With optB88-vdW, we obtain for tetragonal Zr2HfSiO8 (I-42m) (remark: doubtful: it includes the strain energy of another functional's geometry) a formation enthalpy of -3.58 eV atom⁻¹. Calculations on AgMo3 (P4/mmm) with DFT-PBEsol yield an incompressibility of 207 GPa. With DFT (LDA), we obtain for NaCl-type gallium nitride (-1.5% biaxial strain parallel to (001)) a strain-induced change in total energy of 5.465 meV atom⁻¹ and a direction-averaged in-plane stress σ_ip (positive for tension) of -6.558 GPa. With DFT-PBE, we obtain for monoclinic SnGeSi4N8 (Pm) (+2.4% (001) biaxial strain, out-of-plane dimension fixed) a computed direct gap E_g,dir of 2.392 eV. With DFT-PBE, we obtain for tetragonal InScN2 (P4/mmm) (+3.6% uniaxial deformation along [110]) a computed VBM–CBM gap of 0.22 eV. Calculations on cubic ZnLa (Pm-3m) with DFT-PBEsol yield a V/N of 25.2 Å³/atom. In experiments on it, the volume is 26.37 Å³/atom (diffraction). Calculations on orthorhombic AlInSb2 (Pmn21) with RPBE+D3 yield a harmonic average of the effective mass of holes over crystal directions of 0.084 m0. Calculations on tetragonal Ni8CoFe2Mn (P4/mmm) (-4.5% strain along the [001] axis, no transverse cell relaxation) with DFT-PBE yield a magnetic moment per atom of 1.29 μ_B/atom. Calculations on Ca2TiRuO6 (P4/mmm) with DFT-PBE (remark: doubtful: it includes the strain energy of another functional's geometry) yield a formation enthalpy of -2.42 eV atom⁻¹. With GFN1-xTB (tight binding), we obtain for trigonal PbSi3C4 (P3m1) a computed direct gap E_g,dir of 2.407 eV. With rVV10, we obtain for monoclinic PdZrS4 (P2/m) a minimum first-shell distance around Pd of 2.464 Å and a d_max from Pd to its first coordination shell of 2.492 Å. With DFT (LDA), we obtain for tetragonal CuSe3 (P4/mmm) (remark: doubtful) a D(E) averaged from about 0.2 eV below to about 0.2 eV above E_F of 0.349 states/eV per atom and an average Fermi velocity of 11.94 10⁵ m/s.